{"compound": "TiPt3Si3Ge", "space_group": "Pm", "system": "+2% uniaxial strain along [010]", "method": "DFT-PBEsol", "density of states within about 0.2 eV of the Fermi energy [states/eV per atom]": 0.550, "E(ε) − E(0) [meV per atom]": 2.104, "axial stress under uniaxial loading (tensile positive) [GPa]": 2.244}
{"compound": "MoSi2-type Hf₂Cu", "system": "biaxial ε∥ = -0.8%, (001) plane", "method": "SevenNet-l3i5 (machine-learned potential)", "V/N [Å^3/atom]": 18.6, "measured": "unstrained Hf2Cu (I4/mmm): volume = 18.64 Å³/atom (diffraction)"}